Calculated properties

| Crystal | Symmetry | System | experiment | Method | Remark | Result |
|---|---|---|---|---|---|---|
| Ir1 O8 Ru2 Ta1 | Imm2 | at 10 GPa | - | GGA-PBE | - | density of states within about 0.4 eV of the Fermi level 0.466 states/eV per atom |
| Ag5 Bi1 Cl2 S4 | Amm2 | - | - | GGA-PBEsol | - | lowest optical phonon at the zone centre (negative if imaginary) 28.68 cm⁻¹ |
| Mo3 Te8 W1 | Pm | biaxially strained by +1% in the (001) plane | - | PBE+D3(BJ) | - | lattice constant a 6.367 Å; lattice constant b 3.503 Å; lattice constant c 13.15 Å; density 8.469 g/cm³; mean distance to the nearest neighbour 2.730 Å; shortest distance from W to its first shell of neighbours 2.700 Å |
| Cd2 Hg1 Se1 Te2 | I-4m2 | - | - | Stillinger-Weber (force field) | - | shear modulus (Hill average) 20.48 GPa; Young's modulus (Hill average) 53.47 GPa; elastic constant C11 74.79 GPa; elastic constant C12 26.83 GPa; elastic constant C13 35.34 GPa; elastic constant C33 67.71 GPa |
| trigonal Se | - | [11-20] axis strained uniaxially by +0.8% | unstrained Se (P3221): smallest direct gap 1.95 eV (at an unstated temperature) | PBE+D4 | - | calculated smallest direct gap 0.508 eV |
| Hf1 Si6 Ta5 Ti4 | Amm2 | - | - | SevenNet-l3i5 (machine-learned potential) | - | formation energy -0.7 eV/atom |
| Ge2 S1 Se1 | P21/m | shear strain of +4.5% between the [100] and [010] directions | - | DFT-LDA | doubtful | electron effective mass 0.20 m_e |
| chalcopyrite MgSiAs2 | I-42d | - | band gap 1.83 eV | HSE06@PBE | - | calculated smallest direct gap 1.752 eV |
| bcc Nb | - | - | - | rSCAN | - | density of states within about 0.2 eV of the Fermi level 1.477 states/eV per atom; mean Fermi velocity 5.734 10⁵ m/s |
| TiS2 | P-3m1 | +1.5% uniaxial strain along [11-20] | - | WC | doubtful | density of states within about 0.2 eV of the Fermi level 0.184 states/eV per atom |
| zinc blende CdTe | F-43m | [001] axis strained uniaxially by +2.4% | unstrained CdTe (F-43m): band gap 1.45 eV (298 K) | WC | - | calculated smallest direct gap 0.588 eV |
| YLuScAlO6 | R3 | on the lattice of LuInScAlO6 | - | r2SCAN0 | - | calculated band gap 7.4 eV |
| Si7 Sn1 | Pmm2 | at 2 GPa | - | GGA-PBEsol | - | lattice constant a 3.903 Å; lattice constant b 7.825 Å; lattice constant c 5.522 Å; density 3.105 g/cm³; mean distance to the nearest neighbour 2.361 Å |
| As1 Mg3 P1 | Pmm2 | ε_biax = +3% in the (010) plane, all other strains zero | - | DFT-LDA | - | energy relative to the unstrained cell 14.93 meV/atom; mean in-plane stress, positive in tension 3.308 GPa |
| low quartz (SiO2) | - | - | volume 13.03 Å³/atom (diffraction) | rigid-ion Morse (force field) | - | volume 13 Å³/atom |
| CaMgGe | F-43m | -2% biaxial strain in the (111) plane | - | r²SCAN | - | calculated band gap 0.9 eV |
| LiCu3 | I4/mmm | -1.5% biaxial strain in the (110) plane, other dimensions held | - | PET-MAD-S 1.6 (machine-learned potential) | - | energy relative to the unstrained cell 3.933 meV/atom; mean in-plane stress, positive in tension -3.783 GPa |
| Ir1 Na4 O6 Ru1 | C2 | - | - | GGA-PBEsol | - | volume 11 Å³/atom |
| Ni4AgCuSb2 | Pm | - | - | GGA-PBE | - | formation energy 0.1 eV/atom |
| TiHfCN | Cm | +0.75% uniaxial strain along [010] | - | GGA-PBEsol | - | lattice constant a 13.65 Å; lattice constant b 3.139 Å; lattice constant c 6.212 Å; density 9.700 g/cm³; mean distance to the nearest neighbour 2.169 Å; shortest distance from Ti to its first shell of neighbours 2.120 Å |
| Hf1 N8 Ti1 Zr6 | P2/m | [010] axis strained uniaxially by -3% | - | GGA-PBEsol | - | calculated band gap 0.0 eV |
| tetragonal ZrOS | P4/nmm | - | - | LDA (VWN) | - | calculated band gap 0.7 eV |
| Ca1 O4 Zn3 | R3m | [11-20] axis strained uniaxially by -2.4% | - | HSE06+D4 | - | calculated smallest direct gap 2.687 eV |
| zinc-blende AlAs | F-43m | -2% biaxial strain in the (001) plane | - | LAK | - | energy relative to the unstrained cell 7.676 meV/atom; mean in-plane stress, positive in tension -2.657 GPa |